| crystal | space group | functional | result | experiment |
|---|---|---|---|---|
| RbPO3 | P21/c | HSE06 hybrid DFT | calculated minimum direct band gap 7.14 eV; calculated SOC-corrected band gap 7.14 eV | - |
| Mg2S8VY3 | R-3m | HSE06 hybrid DFT | calculated minimum direct band gap 2.18 eV | - |
| Mg4MnSe5 | I-4 | r2SCAN+rVV10 | calculated minimum direct band gap 2.80 eV | - |
| Bi2CuSbSe5 | Cmc21 | HSE06 hybrid DFT | calculated minimum direct band gap 0.66 eV; calculated SOC-corrected band gap 0.22 eV; calculated smallest direct gap including spin–orbit coupling (SOC) 0.22 eV | - |
| Li2NaSe4V | I-42m | HSE06 hybrid DFT | calculated minimum direct band gap 2.18 eV; calculated SOC-corrected band gap 1.89 eV | - |
| Na2Se2TeZr | C2/m | HSE06 hybrid DFT | calculated minimum direct band gap 2.03 eV; calculated SOC-corrected band gap 1.50 eV; calculated smallest direct gap including spin–orbit coupling (SOC) 1.91 eV | - |
| (HCl)2(Br2) | P-1 | r2SCAN+rVV10 | calculated minimum direct band gap 2.68 eV | - |
| MnSnO3 | R3c | HSE06 hybrid DFT | calculated minimum direct band gap 2.16 eV; calculated SOC-corrected band gap 2.05 eV | - |
| Cs2Pd3S6Th | Fmmm | r2SCAN+rVV10 | calculated minimum direct band gap 1.56 eV; calculated SOC-corrected band gap 1.49 eV | - |
| Fe3(AsO4)2(O2)4 | P1 | HSE06 hybrid DFT | calculated minimum direct band gap 3.38 eV | - |
| F6OSr4 | P42/nmc | r2SCAN meta-GGA | calculated minimum direct band gap 4.37 eV | - |
| Br6MnSr2 | P21/c | r2SCAN+U+rVV10 | calculated minimum direct band gap 4.08 eV | - |
| BaMnO6W | P312 | HSE06 hybrid DFT | calculated minimum direct band gap 3.70 eV; calculated SOC-corrected band gap 3.66 eV | - |
| C12H4Cl4S4 | P21/c | HSE06 hybrid DFT | calculated minimum direct band gap 3.16 eV; calculated SOC-corrected band gap 3.16 eV | - |
| K2Zr(BO3)2 | R-3m | HSE06 hybrid DFT | calculated minimum direct band gap 5.30 eV; calculated SOC-corrected band gap 5.30 eV | - |
| C30H32N2O2S2Si2 | P-1 | HSE06 hybrid DFT | calculated minimum direct band gap 2.44 eV; calculated SOC-corrected band gap 2.44 eV | - |
| LiO4Ti2 | C2/m | HSE06 hybrid DFT | calculated minimum direct band gap 1.51 eV | - |
| C2H9N9O | P-1 | HSE06 hybrid DFT | calculated minimum direct band gap 5.59 eV; calculated SOC-corrected band gap 5.55 eV | - |
| B2LaLiO6Rb2 | P21/c | HSE06 hybrid DFT | calculated minimum direct band gap 5.82 eV; calculated SOC-corrected band gap 5.82 eV | - |
| GaNiO4Rh | P4122 | r2SCAN+U | calculated minimum direct band gap 1.52 eV | - |
| PdC6N2H18Cl2 | C2/m | HSE06 hybrid DFT | calculated minimum direct band gap 3.97 eV; calculated SOC-corrected band gap 3.90 eV | - |
| AuCaLaSe3 | P21/m | HSE06 hybrid DFT | calculated minimum direct band gap 0.56 eV; calculated SOC-corrected band gap 0.52 eV; calculated smallest direct gap including spin–orbit coupling (SOC) 0.52 eV | - |
| AuMgO2 | P-1 | HSE06 hybrid DFT | calculated minimum direct band gap 2.33 eV; calculated SOC-corrected band gap 1.98 eV; calculated smallest direct gap including spin–orbit coupling (SOC) 2.28 eV | - |
| C2H9N4O4P | Cc | r2SCAN+rVV10 | calculated minimum direct band gap 5.43 eV | - |
| Cl4Cs2I2Mo | I4/mmm | HSE06 hybrid DFT | calculated minimum direct band gap 1.33 eV | - |
| GdH3 | P63/mmc | HSE06 hybrid DFT | calculated minimum direct band gap 0.59 eV | GdH3 (P-3c1): optical gap = 2.55 eV (at an unstated temperature, by optical transmission, on a film) |
| Na2NpO6Y | P21/c | HSE06 hybrid DFT | calculated minimum direct band gap 3.17 eV; calculated SOC-corrected band gap 2.78 eV; calculated smallest direct gap including spin–orbit coupling (SOC) 2.84 eV | - |
| AsCl5Tl2 | I4mm | HSE06 hybrid DFT | calculated minimum direct band gap 4.10 eV; calculated SOC-corrected band gap 3.75 eV; calculated smallest direct gap including spin–orbit coupling (SOC) 3.75 eV | - |
| Cl6HgRbTl | P312 | HSE06 hybrid DFT | calculated minimum direct band gap 3.33 eV; calculated SOC-corrected band gap 3.25 eV; calculated smallest direct gap including spin–orbit coupling (SOC) 3.31 eV | - |
| Fe(PO4)F | C2/c | HSE06 hybrid DFT | calculated minimum direct band gap 0.48 eV | - |
| KO4Rb2U | C2/m | HSE06 hybrid DFT | calculated minimum direct band gap 3.64 eV | - |
| ZrBr2 | P-1 | HSE06 hybrid DFT | calculated minimum direct band gap 1.11 eV | - |